At the DFT (r2SCAN) level, hexagonal HfCoIn (P-62m, No. 189) shows a magnetization M of 0.11 μB per atom.

According to DFT (r2SCAN), hexagonal Zr3Ir2PdZn3 (P-62m, No. 189) has a n(Zr 4d) per atom summed over filled states of 3.2, an EF-referenced center of mass of the occupied Zr 4d partial DOS of -2.57 eV, a n(Ir 5d) per atom summed over filled states of 8.1, an EF-referenced center of mass of the occupied Ir 5d partial DOS of -3.12 eV, a n(Pd 4d) per atom summed over filled states of 9.5 and an EF-referenced center of mass of the occupied Pd 4d partial DOS of -3.46 eV.

At the hybrid DFT (HSE06) level, hexagonal K2CaSi2O5(CO3) (P6322, No. 182) shows a calculated bandgap of 5.75 eV.

At the DFT (r2SCAN) level, tetragonal NbPt4Zn3 (P4/mmm, No. 123) shows a Fermi-level density of states of 0.29 per eV per atom.

At the DFT (r2SCAN) level, orthorhombic CaMg5Rh2 (Immm, No. 71) shows a heat of formation of -0.31 eV per atom.

According to r2SCAN shifted to the HSE06 gap, Ba2LaBiO6 (P21/c) has a refractive index at 589 nm for light polarized nearly perpendicular to the ab plane of 2.08, a n (E ∥ b, λ = 589 nm) of 2.08 and a refractive index at 589 nm for light polarized at 9° to a of 2.10.

At the DFT (r2SCAN) level, rhombohedral Rb3Tl3SnO8 (R-3m, No. 166) shows a mean Bader basin volume V_Bader of Rb of 23.6 Å³, a mean Bader basin volume V_Bader of Tl of 16.7 Å³, a mean Bader basin volume V_Bader of Sn of 10.6 Å³ and a mean Bader basin volume V_Bader of O of 15.0 Å³.

According to DFT (r2SCAN), hexagonal Cu3Si (P63/mmc, No. 194) has a Cu–Si nearest-neighbor distance of 2.52 Å.

At the r2SCAN+rVV10 level, tetragonal AgFe2GaTe4 (I-42m, No. 121) shows a mh* (ab plane) of 0.91 m_0 and a hole effective mass along c of 5.3 m_0.

According to DFT (r2SCAN), tetragonal Mg2AgSn (P4/mmm, No. 123) has an EFG tensor eigenvalue Vzz for Mg of 0.30 ×10²¹ V/m², an asymmetry parameter η of the Mg EFG tensor of 0.00, a Mg quadrupolar coupling constant CQ (absolute value) of 1.44 MHz, a max. NQR freq. (Mg) of 0.433 MHz, an EFG tensor eigenvalue Vzz for Ag of 4.02 ×10²¹ V/m² and an asymmetry parameter η of the Ag EFG tensor of 0.00.

At the DFT (r2SCAN) level, tetragonal CoPt9Cu2 (P4/mmm, No. 123) shows a mean atomic volume of 14.4 Å3/atom.

At the DFT (r2SCAN) level, tetragonal CaIn2Ga (I4/mmm, No. 139) shows a ρλ product along the least favorable axis of 14.8 ×10⁻¹⁶ Ω m².

According to DFT (r2SCAN), beta-Ca2SiO4 (P21/c, No. 14) has a shear modulus of 56.6 GPa, a Young modulus of 145 GPa, a Poisson's ratio of 0.28, a crystal density of 3.33 g/cm3, a bulk modulus (K) of 109 GPa and an AU of 0.36. Experiment gives it a density of 3.27 g/cm³ (form I, monoclinic) and a bulk modulus of 103 GPa (powder). Experiment gives Ca2SiO4 (phase not stated) a Young's modulus of 140 GPa.

At the DFT (r2SCAN) level, KBaVO4 (Pnma) shows a Ba quadrupolar coupling constant CQ (absolute value) of 66.4 MHz, a max. NQR freq. (Ba) of 36.6 MHz, an EFG tensor eigenvalue Vzz for V of -0.80 ×10²¹ V/m², an asymmetry parameter η of the V EFG tensor of 0.98, a V quadrupolar coupling constant CQ (absolute value) of 1.01 MHz and a max. NQR freq. (V) of 0.194 MHz.

According to DFT (r2SCAN), hexagonal Zr4Zn3 (P6/mmm, No. 191) has a d ln μ/d ln V of the magnetic moment μ of 3.62 and a bulk modulus (K) of 103 GPa.

At the DFT (r2SCAN) level, monoclinic Mg8Pd2Zn (C2/m, No. 12) shows a mean Bader basin volume V_Bader of Mg of 8.0 Å³, a mean Bader basin volume V_Bader of Pd of 50.2 Å³ and a mean Bader basin volume V_Bader of Zn of 45.4 Å³.